DFT results

cubic Mo$_3$Zn in Pm-3n, cubic by r²SCAN => enthalpy of formation 0.03 eV per atom
tetragonal Tl$_2$Cu$_2$TiSe$_4$ in P4$_2$/mcm, tetragonal by r²SCAN => enthalpy of formation -0.73 eV per atom
Ba2CdWO6 in C2/m, No. 12 by HSE => enthalpy of formation -2.42 eV per atom
orthorhombic LiCu$_5$P$_2$ in Immm, orthorhombic by r²SCAN => enthalpy of formation -0.21 eV per atom
dolomite (CaMg(CO$_3$)$_2$) by r²SCAN => enthalpy of formation -2.33 eV per atom; vs observed: formation enthalpy = -2330 kJ/mol, or -2.41 eV/atom (298.15 K, Holland-Powell assessment of calorimetry and phase equilibria)
tetragonal Ti$_3$RhN in P4/mmm, tetragonal by r²SCAN => enthalpy of formation -1.17 eV per atom
3R-Ta2CS2 in R-3m by r2SCAN+rVV10 => enthalpy of formation -1.08 eV per atom
monoclinic BaZnSb$_2$ in P2$_1$/m, monoclinic by GGA-PBEsol => enthalpy of formation -0.63 eV per atom
cubic MoMnGe in F-43m, cubic by r²SCAN => enthalpy of formation 0.05 eV per atom
monoclinic Li$_5$CdO$_3$ in P2$_1$/m, monoclinic by HSE => enthalpy of formation -1.65 eV per atom
orthorhombic Ga$_3$Al$_2$P$_3$S$_3$ in Pmm2, orthorhombic by r²SCAN => enthalpy of formation -0.81 eV per atom
Sr2BiTaO6 in P21 by r²SCAN => enthalpy of formation -2.75 eV per atom
cubic Cu$_4$SiS$_4$ in Pa-3, cubic by r²SCAN => enthalpy of formation -0.40 eV per atom
CuAl(SO4)2 in C2/m by r²SCAN => enthalpy of formation -1.69 eV per atom
tetragonal Hf$_2$Bi in I4/mmm, tetragonal by rev-vdW-DF2 => enthalpy of formation -0.10 eV per atom
tetragonal LiCuAl$_2$ in P4/mmm, tetragonal by r²SCAN => enthalpy of formation -0.14 eV per atom
hexagonal Zr$_2$B$_2$Se in P6$_3$/mmc, hexagonal by r2SCAN+rVV10 => enthalpy of formation -1.23 eV per atom
monoclinic Ta$_2$B$_2$O$_7$(C$_2$O$_4$) in Cm, monoclinic by r2SCAN+rVV10 => enthalpy of formation -2.31 eV per atom
monoclinic LiAgAs$_2$Te$_4$ in P2$_1$/m, monoclinic by r2SCAN+rVV10 => enthalpy of formation -0.16 eV per atom
PbFCl-type SrClF by r²SCAN => enthalpy of formation -3.61 eV per atom
rhombohedral NaMgHfH$_5$ in R3m, rhombohedral by r²SCAN => enthalpy of formation -0.32 eV per atom
tetragonal Rb$_6$CdBr$_8$F$_{32}$ in P422, tetragonal by r2SCAN+rVV10 => enthalpy of formation -1.67 eV per atom
Ta6Cu4Ga3 in Pnma by r²SCAN => enthalpy of formation -0.21 eV per atom
trigonal LaGeAsO$_6$ in P312, trigonal by r²SCAN => enthalpy of formation -2.30 eV per atom
tetragonal Y$_2$Pt$_2$In in P4/mbm, tetragonal by r²SCAN => enthalpy of formation -1.19 eV per atom
double perovskite Sr$_2$ZnMoO$_6$ in I4/m, tetragonal by r²SCAN => enthalpy of formation -2.59 eV per atom
Ba3GeSeS4 in R3m by rev-vdW-DF2 => enthalpy of formation -1.67 eV per atom
BaZn3S4 in I-4m2 by r²SCAN => enthalpy of formation -1.29 eV per atom
tetragonal NaCu$_2$S$_2$ in P4$_2$/m, tetragonal by r2SCAN+rVV10 => enthalpy of formation -0.55 eV per atom
monoclinic SbOCl in P2$_1$/c, monoclinic by r2SCAN+rVV10 => enthalpy of formation -1.31 eV per atom; vs observed: SbOCl (monoclinic, P21/c): formation enthalpy = -374 kJ/mol
tetragonal RuCu$_2$AlSi in P4mm, tetragonal by r²SCAN => enthalpy of formation -0.39 eV per atom
tetragonal Li$_2$Ag$_5$In in I4/mmm, tetragonal by r²SCAN => enthalpy of formation -0.16 eV per atom